Calculated properties

Formula  Space group  Case  Method  Result  experiment
zircon-type LuVO4  I41/amd  -  HSE06  calculated lowest direct band-gap energy E_dir 4.445 eV  band gap = 3.87 eV (luminescence excitation spectra)
PbH4  C2/c  at 2 GPa  evGW@r2SCAN  calculated lowest direct band-gap energy E_dir 6.820 eV  -
InGaZnO4  R3m, rhombohedral  -  LDA  calculated lowest direct band-gap energy E_dir 1.161 eV  InGaZnO4 (R-3m): band gap = 3.5 eV (single crystal)
SiO2  Cc, monoclinic  +3% shear strain between [010] and [001]  HLE17  calculated lowest direct band-gap energy E_dir 6.986 eV  unstrained SiO2 (P42/mnm): optical gap = 8.75 eV (single crystal, 290 K, optical absorption threshold)
MgB2O4  I4/m  -  TASK  calculated lowest direct band-gap energy E_dir 8.276 eV  -
ordered Zn0.375Cd0.625S  Pm, monoclinic  -  mBJ  calculated lowest direct band-gap energy E_dir 2.848 eV  -
ordered Ge0.5Si0.5O2  Cmmm, orthorhombic  -  GW (G₀W₀@PBEsol)  calculated lowest direct band-gap energy E_dir 5.571 eV  -
C6H11NSe5  P1, triclinic  -  rVV10  calculated lowest direct band-gap energy E_dir 1.317 eV  -
Bi2S3  P31c, trigonal  +1.6% biaxial strain in the (0001) plane  MN12-SX  calculated lowest direct band-gap energy E_dir 1.888 eV  Bi2S3 (Pnma): smallest direct gap = 1.7 eV (electrodeposited film)
Rb2AuCuSe2  C2/m  -  PBEsol  calculated lowest direct band-gap energy E_dir 1.357 eV  -
HgF2  P42/mnm  -  DD-RSH-CAM  calculated lowest direct band-gap energy E_dir 4.697 eV  -
ordered Hf0.5Zr0.5Se0.5S2.5  Pm, monoclinic  -  DD-r2SCANH  calculated lowest direct band-gap energy E_dir 2.082 eV  -
Pb4CdS4Se  R3m, rhombohedral  on the lattice of Pb4GeS4Se  HSE06  calculated lowest direct band-gap energy E_dir 1.068 eV  -
Ba2LaAcO4Br2  Amm2, orthorhombic  -  r2SCAN+rVV10  calculated lowest direct band-gap energy E_dir 3.642 eV  -
rock-salt RbCl  Fm-3m  -  HSE06@PBE  calculated lowest direct band-gap energy E_dir 6.334 eV  band gap = 8.3 eV
Na3VSe4  Immm  -  HSE06  calculated lowest direct band-gap energy E_dir 2.194 eV  -
ZrGeSiN4  Imma  +1% biaxial strain in the (001) plane  PBEsol  calculated lowest direct band-gap energy E_dir 0.428 eV  -
RbCaCl3  P4/mbm, tetragonal  -  rSCAN  calculated lowest direct band-gap energy E_dir 5.873 eV  -
SiH4  C2/c, monoclinic  -  evGW0@PBEsol  calculated lowest direct band-gap energy E_dir 9.869 eV  -
ZnO  P3m1, trigonal  +1.2% biaxial strain in the (0001) plane  M08-HX  calculated lowest direct band-gap energy E_dir 5.862 eV; optical transition energy (median) 14.61 eV  unstrained ZnO (P63mc): band gap = 3.37 eV (powder, 10 K, photoluminescence)
Bi2CN2O2  P63/mmc, hexagonal  -  DD-r2SCANH  calculated lowest direct band-gap energy E_dir 3.476 eV  -
Cd5Hg2STe6  Cm, monoclinic  -  GW (G₀W₀@r2SCAN)  calculated lowest direct band-gap energy E_dir 0.960 eV  -
ordered PbZnS1.5Se0.5  R3m, rhombohedral  -  HSE06  calculated lowest direct band-gap energy E_dir 1.398 eV  -
HfO  P-62m, hexagonal  -3% uniaxial strain along [11-20]  HSE06  calculated lowest direct band-gap energy E_dir 0.531 eV; energy relative to the unstrained structure 12.61 meV atom⁻¹; uniaxial stress (+ tensile, − compressive) -10.82 GPa  -